First-principles data

| compound | symmetry | case | theory | remark | result | experimental value |
|---|---|---|---|---|---|---|
| wurtzite BN | - | biaxially strained by +1.6% in the (10-10) plane | r2SCAN+D3(BJ)-ATM | without LO-TO splitting | top zone-centre optical mode 1128 1/cm | unstrained BN (hexagonal, AA' stacking, P63/mmc): highest zone-centre phonon 1367 cm⁻¹ (infrared spectroscopy) |
| trigonal Li6Mg5Al | P3m1 | - | DFT (PBE) | - | cell volume per atom 20 Å^3/atom | - |
| Sc2GaIn3N6 | Cm | -1% biaxial strain in the (100) plane | DFT (PBEsol) | - | maximum distance from In to its first-shell neighbors 2.444 Å; strain perpendicular to the (100) plane 0.892 % | - |
| WS2 | - | sheet | revPBE | - | lowest zone-center optical phonon frequency (negative if imaginary) 284.2 1/cm | - |
| tetragonal Ba3Si2 | P43212 | - | PBE+D3 | doubtful: it includes the strain energy of another functional's geometry | ΔHf -0.3 eV/atom | - |
| orthorhombic Fe3CoB4 | Imm2 | +1% strain applied along the [100] axis | DFT (PBE) | - | length of lattice vector a 2.954 Å; unit cell dimension b 2.932 Å; c lattice constant 14.81 Å; ρ_calc 6.983 g/cm^3; mean NN distance 1.965 Å; minimum first-shell coordination distance d_min of B 1.795 Å | - |
| trigonal MgHgZnS3 | P3m1 | in the unit cell of CdHgZnS3 | DFT (PBEsol) | - | mean NN distance 2.430 Å; ⟨d⟩ from the Mg site to its 4 NNs 2.463 Å | - |
| AgCd2CCl | Imma | Cm order | DFT (r2SCAN) | - | ΔHf 0.2 eV/atom | - |
| GaAl4Sb5 | Imm2 | - | HSE06@PBE | - | theoretical band gap 1.5 eV | Al0.8Ga0.2Sb (alloy, F-43m): band gap 1.49 eV (300 K, cast ingot, p-type 8.6e17 to 2.8e18 cm-3, optical) |
| rhombohedral MgMnS2 | R3m | - | SevenNet-0 (machine-learned potential) | not the ground state | cell volume per atom 23 Å^3/atom | - |
| monoclinic Cd2SnSiN4 | Pc | - | HSE06@PBE | - | theoretical band gap 1.6 eV | - |
| orthorhombic Sr2HfTiO6 | Amm2 | - | DFT (LDA) | - | electron band mass 1.80 m_0 | - |
| CoFe | Cmmm | - | DFT (r2SCAN) | - | net magnetic moment μ 2.3 Bohr magnetons per atom | CoFe (CsCl type (B2), Pm-3m): saturation moment per atom 2.35 μB (atomically ordered) |
| rhombohedral TaWIr3Cu | R3m | - | DFT (LDA) | - | DOS within ~0.2 eV of EF 0.858 states/eV per atom | - |
| rhombohedral La3LuO6 | R-3 | - | SCAN | doubtful | direction-averaged hole mass mh (harmonic mean) 2.342 m_0 | - |
| SnGe2SeTe2 | P3m1 | +5.4% shear strain between [0001] and [1-100] | DFT (LDA) | - | mean NN distance 2.803 Å; minimum first-shell coordination distance d_min of Sn 2.810 Å; maximum distance from Sn to its first-shell neighbors 2.833 Å | - |
| tetragonal PbTiO3 | P4mm | - | DFT (r2SCAN) | without LO-TO splitting | top zone-centre optical mode 742 1/cm | highest zone-centre phonon 794 cm⁻¹ (tetragonal, single crystal, A1(LO3) mode, Raman) |
| Si4C3Ge | Cm | - | DFT (PBE) | - | length of lattice vector a 12.42 Å; unit cell dimension b 3.222 Å; c lattice constant 5.821 Å; ρ_calc 3.550 g/cm^3; mean NN distance 1.972 Å; cell angle beta (conventional cell) 117.5 deg | - |
| trigonal InGa3Se3S | P3m1 | pressure: 4 GPa | LDA+SOC | - | direction-averaged hole mass mh (harmonic mean) 0.237 m_0 | - |
| zinc-blende AlP | F-43m | - | PET-OMat-S (machine-learned potential) | - | cell volume per atom 21 Å^3/atom | - |
| tetragonal BeCuO2 | I-42d | - | DFT (PBEsol) | - | ΔHf -1.6 eV/atom | - |
| In3AlGa2P6 | P31m | +1% biaxial strain in the (0001) plane | DFT (PBEsol) | - | lowest zone-center optical phonon frequency (negative if imaginary) 63.33 1/cm | - |
| tetragonal Na2CdF2Cl2 | P4/mmm | - | r2SCAN+D3(BJ) | - | electron band mass 0.50 m_0 | - |
| monoclinic WSSe | Cm | - | GFN1-xTB (tight binding) | - | cell volume per atom 18 Å^3/atom | - |